Calculated properties

Sb2Os2O7 (space group Fd-3m) | SevenNet-0 (machine-learned potential) | speed of sound (longitudinal, polycrystalline) 5.806 km s⁻¹ | vt (polycrystal) 2.765 km s⁻¹ | ΘD (elastic) 402.5 K
Si | DFT (r2SCAN) | cell volume per atom 20 Å³/atom [expt.: volume 20.02 Å³/atom (300 K, diffraction)]
Ga3AlO6 (space group R3), +3% biaxial strain in the (0001) plane, other dimensions held | HSE06@PBE | calculated VBM–CBM gap 3.9 eV [expt.: Al0.5Ga1.5O3 (alloy, monoclinic beta, C2/m): band gap 5.15 eV (film, XPS energy loss onset)]
GaAl2AsSb2 (space group Imm2) | DFT-PBEsol | lattice parameter along the a axis 4.247 Å | unit cell dimension b 12.72 Å | unit cell dimension c 5.983 Å | mass density 4.543 g/cm^3 | average nearest-neighbor distance 2.532 Å
RbLiS (space group P63/mmc) | DFT-PBEsol | mass density 2.805 g/cm^3 | average nearest-neighbor distance 2.763 Å | lattice parameter along the a axis 4.226 Å | unit cell dimension c 9.525 Å | average distance from the Rb site to its 12 nearest neighbors 3.409 Å
SnGe3O8 (space group Immm), +1.6% uniaxial strain along [010] | PET-OMat-S+D3(BJ) (machine-learned potential) | strain energy 2.713 meV per atom | uniaxial stress (tension positive) 5.192 GPa
K2TaNbO6 (space group P4mm), +1.6% biaxial strain in the (001) plane | HSE06@PBE | calculated VBM–CBM gap 3.4 eV [expt.: unstrained KTa0.5Nb0.5O3 (alloy): band gap 3.6 eV]
WAl (space group P4/mmm) | EAM (force field) (remark: doubtful: it relaxed to a cell whose proportions differ from the given one's by over 8%) | c11 267.5 GPa | c12 83.33 GPa | c13 120.7 GPa | c33 220.8 GPa | c44 53.85 GPa
Zn2SSe (space group Cm) | DFT-PBEsol | electron band mass 0.13 mₑ
W3Nb (space group Cmmm) | DFT-PBEsol | calculated VBM–CBM gap 0.0 eV
SnGeSiSe6 (space group P2), +1.6% biaxial strain in the (100) plane | DFT-PBEsol | maximum distance from Ge to its first-shell neighbors 2.425 Å | strain perpendicular to the (100) plane -2.116 %
Fe2Co3Pd3 (space group P-4m2) | SevenNet-l3i5 (machine-learned potential) (remark: doubtful: it relaxed to a cell whose proportions differ from the given one's by over 8%; without LO-TO splitting) | maximum zone-center phonon frequency (no LO-TO splitting) 230 cm⁻¹
Pb2SeTe (space group R-3m) | DFT-PBEsol | cell volume per atom 31 Å³/atom
IrSn4 (space group Ccce), -0.75% biaxial strain in the (001) plane | DFT (r2SCAN) | lattice parameter along the a axis 6.296 Å | unit cell dimension b 11.58 Å | unit cell dimension c 6.320 Å | mass density 9.618 g/cm^3 | average nearest-neighbor distance 2.751 Å | shortest center-to-vertex distance in the Ir coordination polyhedron 2.751 Å
PbGe2SiO8 (space group P2), on the lattice of SnGe2SiO8 | SCAN | electron band mass 0.22 mₑ
SnSi2C3 (space group P3m1) | DFT (r2SCAN) | mean density of states in a window of roughly ±0.2 eV centred on EF 0.272 states/eV per atom
CdSn3O4, nanosheet, -1% uniaxial strain in its plane, at right angles to a shortest lattice vector | DFT-PBEsol (remark: doubtful) | VBM depth below vacuum 4.5 eV
YAl3O6 (space group R3), +1.6% uniaxial strain along [0001] | DFT (r2SCAN) | lattice parameter along the a axis 5.006 Å | unit cell dimension c 13.39 Å | mass density 4.558 g/cm^3 | average nearest-neighbor distance 1.906 Å | shortest center-to-vertex distance in the Al coordination polyhedron 1.853 Å | maximum distance from Al to its first-shell neighbors 1.990 Å
BeZnSeTe (space group P3m1), +1.5% biaxial strain in the (0001) plane, other dimensions held | DFT-PBE | lowest optical phonon frequency at Γ (imaginary shown as negative) 59.60 cm⁻¹
NaSnN (space group P63mc), -2% uniaxial strain along [0001] | GW (G₀W₀@PBE) | calculated lowest direct band-gap energy E_dir 1.856 eV
BaZrS3 (space group P63/mmc), on the lattice of BaZrSe3 | DFT-PBE | directionally averaged hole effective mass (harmonic mean) 0.904 mₑ
Ag3AuCu2Sn2 (space group Amm2), at 10 GPa | LAK | mean density of states in a window of roughly ±0.2 eV centred on EF 0.251 states/eV per atom
Ga3AlSb3As (space group R3m) | MACE-MPA-0 (machine-learned potential) | bulk modulus 51 GPa
Ni2P (space group P-62m), -2.4% uniaxial strain along [0001] | DFT-PBE (remark: doubtful) | strain energy 1.915 meV per atom